According to vdW-DF-cx, YFe$_2$Al$_2$ (space group I4/mmm) has a cell volume per atom of 16 Å^3/atom. According to r2SCAN+D3(BJ), C$_4$H$_6$N$_2$O$_2$Ge (space group Pmmn) has a cell volume per atom of 11 Å^3/atom. At the PET-OMat-S (machine-learned potential) level, OsSnPb (space group Ima2) shows a cell volume per atom of 21 Å^3/atom. At the PBEsol level, Cs$_2$KHS$_2$O$_8$ (space group C2/m) shows a cell volume per atom of 17 Å^3/atom. At the SevenNet-l3i5+D3(BJ) (machine-learned potential) level, La$_2$Nb$_2$SiO$_9$ (space group C2/m) shows a cell volume per atom of 13 Å^3/atom. In the lab, unstrained Ba2LaNbO6 (C2/m) shows a volume of 15.61 Å³/atom (300 K, diffraction). According to PET-MAD-S 1.6 (machine-learned potential), Ba$_2$LaNbO$_6$ (space group C2/m) (+3% uniaxial deformation along [010]) has a cell volume per atom of 16 Å^3/atom. As measured, unstrained Fe3Sn (P63/mmc) has a volume of 13.98 Å³/atom (diffraction). At the HSEsol level, Fe3Sn (space group P63/mmc) (-0.5% biaxial strain in the (10-10) plane) (remark: doubtful) shows a cell volume per atom of 14 Å^3/atom. At the PET-MAD-S 1.6+D3(BJ) (machine-learned potential) level, BiSF (space group Pnma) shows a cell volume per atom of 19 Å^3/atom. According to optB88-vdW, NbZn2Sn (space group P4/mmm) has a cell volume per atom of 17 Å^3/atom. According to r2SCAN, RhPtNiGa (space group F-43m) has a cell volume per atom of 13 Å^3/atom. According to PET-OMat-S (machine-learned potential), Ru$_3$Cu$_4$ (space group R3m) has a cell volume per atom of 13 Å^3/atom. At the PET-OMat-S (machine-learned potential) level, ordered Hf$_{0.25}$Ti$_{0.75}$O$_2$ (space group Cm) (under biaxial strain of +2% in the (001) plane) shows a cell volume per atom of 13 Å^3/atom.